Simulation summary

| crystal | space group | case | method | remark | result | expt. |
|---|---|---|---|---|---|---|
| Ba16Mn7SnO32 | No. 12 | - | r2SCAN+U | - | enthalpy of formation -2.63 eV/atom | - |
| Ag2HgSiSe3S | Cm | interstitial Ag | r2SCAN+rVV10, against HSE06's band edges | - | position of the defect's donor level below E_CBM 0.17 eV; acceptor transition level relative to the valence band maximum 1.05 eV; distance of the deepest charge transition level from the closer band edge 0.17 eV | - |
| Mg3HgFe4P16O48 | P2 | - | r2SCAN+U | - | calculated band gap 2.82 eV | - |
| Mg7GeSb8F40 | No. 1 | - | DFT-r2SCAN | - | enthalpy of formation -2.92 eV/atom | - |
| BeGeP2 | No. 122 | - | derived from a search for surface states (r2SCAN) | may differ on a face or cut of like energy | bulk bandgap retention at the surface with a semilocal functional 62 % | - |
| Ca4Nb2O9 | No. 14 | - | DFT-HSE06 | - | calculated minimum vertical gap between the valence and conduction bands 5.07 eV; volumetric mass density 4.25 g/cm³; ΔE vs. competing phases -37 meV per atom | - |
| Ce2Cu2As3O | No. 129 | - | DFT-r2SCAN | the magnetic order is undecided | site magnetic moment (max.) 0.75 μ_B; saturation magnetisation μ_0M_s 0.03 T; abs((N_↑ − N_↓)/(N_↑ + N_↓)) at E_F 48 % | - |
| Co8PdGe8Te7 | P1 | - | DFT-r2SCAN | - | volumetric mass density 8.11 g/cm³; ΔE vs. competing phases 122 meV per atom; atomization energy per atom 3.74 eV/atom | - |
| NaSr2Ta3O9 | No. 164 | - | DFT-r2SCAN | - | magnetic moment per atom 0.00 μB/atom | - |
| MnFeAs | No. 189 | - | DFT-r2SCAN | - | bulk modulus B 85 GPa | - |
| Y3TaN4 | No. 65 | point defect F_i | DFT-r2SCAN | - | E_b of one added F atom 2.58 eV; change in cell volume induced by one extra fluorine atom 12.6 Å^3; change in the cell's net magnetic moment due to a single fluorine interstitial 0.00 μ_B | - |
| CsCl-type YCd | - | - | DFT-r2SCAN | - | bulk modulus B 62 GPa | - |
| (10-11) ordered Sc1.5Ga0.5N surface | No. 194 | - | DFT (LDA) | - | specific surface energy 1.74 J m-2 | - |
| SbAs3Se6 | No. 11 | - | r2SCAN+rVV10 | - | average volume per atom 25.7 A^3/atom | - |
| (001) Fe4Al3 surface | No. 139 | - | RPBE | - | adsorption energy of atomic nitrogen at the GGA-RPBE level -0.04 eV | - |
| (100) ordered Ge0.125Si0.875 surface | No. 215 | - | r2SCAN+rVV10 | may be polar | specific surface energy 1.54 J m-2 | - |
| Mg6Ge2Si | Immm | - | RPBE | +0.75 eV on another face | adsorption energy of atomic hydrogen at the GGA-RPBE level 0.95 eV | - |
| (100) Sc5ZrN4 surface | No. 12 | - | the study of adsorption in BEEF-vdW (on RPBE's structures) | - | σ_BEEF-vdW(ΔE_ads(O)) 0.53 eV | - |
| Ca2BiO2(AsO4) | No. 36 | (130) slab | DFT-r2SCAN | - | ionization potential (IP) 5.19 eV | - |
| Ba3ScSb3 | No. 161 | - | r2SCAN+rVV10 | - | enthalpy of formation -1.23 eV/atom | - |
| ordered Cd0.75Zn0.25Te | No. 121 | - | derived from HSE06, and from the study of doping limits (r2SCAN+rVV10, against HSE06's band edges) | - | energy difference between the n-type and p-type doping limits 2.11 eV | - |
| NiSnF4 | P-1 | - | DFT-HSE06 | - | magnetic moment per atom 0.00 μB/atom | - |
| Ba3HfTa4O15 | No. 127 | - | DFT-r2SCAN | - | enthalpy of formation -3.35 eV/atom | - |
| BaZn2Si2O7 | No. 63 | - | DFT-HSE06 | - | calculated minimum vertical gap between the valence and conduction bands 5.43 eV | - |
| MoN2 | No. 187 | - | DFT-HSE06 | - | calculated minimum vertical gap between the valence and conduction bands 1.76 eV | - |
| SrMgSi2 | Pnma | - | DFT-r2SCAN | - | magnetic moment per atom 0.00 μB/atom | - |
| (100) NaAgGa2O4 surface | No. 82 | - | DFT-r2SCAN | - | adsorption energy E_ads of CO on a surface metal or metalloid cation -0.87 eV | - |
| (010) BiInO4 surface | No. 14 | - | DFT-r2SCAN | may be polar | specific surface energy 1.40 J m-2 | - |
| Sr2Ta2O7 | No. 63 | - | r2SCAN+rVV10 | - | average volume per atom 13.9 A^3/atom | Sr2Ta2O7 (Cmc21): volume 13.84 Å³/atom (diffraction) |
| La24ThTi11O60 | No. 6 | - | DFT-r2SCAN | - | average volume per atom 15.7 A^3/atom | - |
| RbCuTe2 | No. 129 | - | DFT-HSE06 | - | calculated band gap 0.00 eV | - |
| Pd5AlP | P4/mmm | (112) surface | the study of adsorption in HSE06+D4 (starting from r2SCAN's structures) | - | ΔE_ads of H (HSE06-D4) -0.88 eV; ΔE_ads of S (HSE06-D4) -1.59 eV; HSE06-D4 adsorption energy of H relative to that of S 0.71 eV | - |